DFT results

## IrCu (C2/m)
r2SCAN+D3(BJ) results
formation energy from the elements: 0.47 eV atom⁻¹

## hexagonal Mn₂SbCl (P-6m2)
DFT (LDA) results
net spin moment: 0.00 μ_B/atom

## cubic PbTe (Fm-3m)
DFT (LDA) results
volume: 32.5 Å³ per atom
experiment: volume 29.18 Å³/atom (diffraction)

## MgPb2S2Se (Immm), -2.4% biaxial strain in the (001) plane
PET-MAD-S 1.6 (machine-learned potential) results
total energy per atom referenced to zero strain: 9.411 meV/atom
mean biaxial stress (tension positive): -2.637 GPa

## rhombohedral Au₄Zn (R-3m), +2.4% biaxial strain in (0001), no Poisson relaxation
MACE-MPA-0 (machine-learned potential) results
total energy per atom referenced to zero strain: 13.72 meV/atom
mean biaxial stress (tension positive): 4.843 GPa

## trigonal TaCrN₂ (P3m1)
MACE-MPA-0 (machine-learned potential) results
volume: 11.0 Å³ per atom

## fcc Ag
DFT (LDA) results
bulk elastic modulus: 132 GPa
experiment: bulk modulus 101 GPa

## hexagonal HfNbN₂ (P-6m2)
SevenNet-l3i5 (machine-learned potential) results
bulk elastic modulus: 249 GPa

## rhombohedral Sn₃Ge₄Si₃ (R3m), sheared by +1.8% between the [1-100] and [0001] axes
DFT (PBEsol) results
total energy per atom referenced to zero strain: 0.885 meV/atom
shear stress: 0.623 GPa

## hexagonal Ge₃Sn₃N₈ (P-6), (0001) biaxial strain, ε = -1.2%
DFT (PBE) results
calculated smallest direct gap: 0.683 eV

## rhombohedral WNb₂Mo₃Co₇ (R3m), (11-20) biaxial strain, ε = +1.5%
DFT (r2SCAN) results
remark: doubtful
volume: 13.4 Å³ per atom

## alpha-SnS (Pnma), (100) biaxial strain, ε = -1.2%
rev-vdW-DF2 results
calculated VBM–CBM gap: 0.79 eV
experiment: unstrained SnS (Pnma): band gap 1.01 eV (powder, diffuse reflectance spectroscopy)

## Heusler VMn2Al (Fm-3m)
DFT (PBEsol) results
remark: doubtful
density of states N(E) averaged over approximately EF ± 0.2 eV: 0.716 states/eV per atom
average vF: 2.227 10⁵ m/s
spin polarisation of the electronic states near the Fermi level: -91.20 %
arithmetic mean of the Voigt and Reuss shear moduli: 110.0 GPa
modulus of elasticity (Hill average): 280.4 GPa
elastic stiffness coefficient c11: 318.8 GPa

## trigonal In₂AlAs₃ (P3m1)
B3LYP results
calculated VBM–CBM gap: 1.30 eV

## monoclinic Cs₅RbBr₆ (P2/m)
DFT (PBE) results
shortest Br–neighbor distance in the first coordination shell: 3.717 Å
maximum distance from Br to its first-shell neighbors: 4.453 Å

## wurtzite CdTe (P6₃mc), (0001) biaxial strain, ε = +0.8%
HSE06@PBE results
calculated VBM–CBM gap: 1.53 eV
experiment: CdTe (P63mc): band gap 1.47 eV (film, UV-Vis absorption)

## tetragonal TaVS₅ (I4mm), lattice fixed to that of TaNbS₅
DFT (PBE) results
density of states N(E) averaged over approximately EF ± 0.2 eV: 0.548 states/eV per atom
spin polarisation of the electronic states near the Fermi level: 42.30 %
maximum local spin moment: 0.823 μ_B

## β-Zn2P2O7 (C2/m)
DFT (PBE) results
volume: 11.2 Å³ per atom
experiment: Zn2P2O7 (C2/c): volume 11.02 Å³/atom (350 K, diffraction)

## 1T-HfSe₂, (0001) biaxial strain, ε = -1.5%
DFT (LDA) results
lowest q = 0 optical phonon frequency ν_opt (minus sign if imaginary): 97.40 cm⁻¹

## HfWCN (P4/mmm)
DFT (PBEsol) results
volume: 10.8 Å³ per atom

## monoclinic WMoGeSi₃ (Cm), +3% biaxial strain in (001), no Poisson relaxation
DFT (PBEsol) results
mean nearest-neighbour (NN) spacing: 2.637 Å
shortest Mo–neighbor distance in the first coordination shell: 2.639 Å
maximum distance from Mo to its first-shell neighbors: 2.749 Å

## trigonal InGa₃Se₃S (P3m1), (0001) biaxial strain, ε = +1%
HSE06@PBE results
calculated VBM–CBM gap: 1.16 eV

## Al4AsPSb2 (Pm)
DFT (PBE) results
volume: 25.9 Å³ per atom

## monoclinic CoPtNi₆Si₄ (Pm), +1.6% uniaxial strain parallel to [010]
DFT (PBE) results
length of lattice vector a: 5.094 Å
b-axis length: 3.780 Å
unit-cell edge length c: 7.206 Å
crystallographic density Dx: 8.598 g/cm³
mean nearest-neighbour (NN) spacing: 2.330 Å
shortest Co–neighbor distance in the first coordination shell: 2.312 Å

## tetragonal TiWO₅ (I4mm)
r2SCAN+D3(BJ) results
formation energy from the elements: -2.54 eV atom⁻¹

## rhombohedral Na₃K₂F₅ (R-3m)
SevenNet-l3i5 (machine-learned potential) results
bulk elastic modulus: 35 GPa

## trigonal KTlCl₂ (P-3m1), lattice fixed to that of KTlBr₂
GW (G0W0@PBE) results
calculated smallest direct gap: 5.692 eV

## cubic Ba₂TiSnO₆ (Fm-3m)
DFT (PBE) results
electron effective mass: 0.47 m0

## ScSb3Se4Te2 (R3m), +0.5% biaxial strain in the (0001) plane
PBE+D3(BJ) results
volume: 27.4 Å³ per atom

## chalcopyrite LiInTe2 (I-42d)
SevenNet-l3i5 (machine-learned potential) results
lowest q = 0 optical phonon frequency ν_opt (minus sign if imaginary): 39.79 cm⁻¹

## WSTe (P-3m1)
rev-vdW-DF2 results
volume: 21.5 Å³ per atom

## TaS₂, isolated sheet, under an in-plane biaxial strain of -0.8%
DFT (PBE) results
vacuum work function: 5.89 eV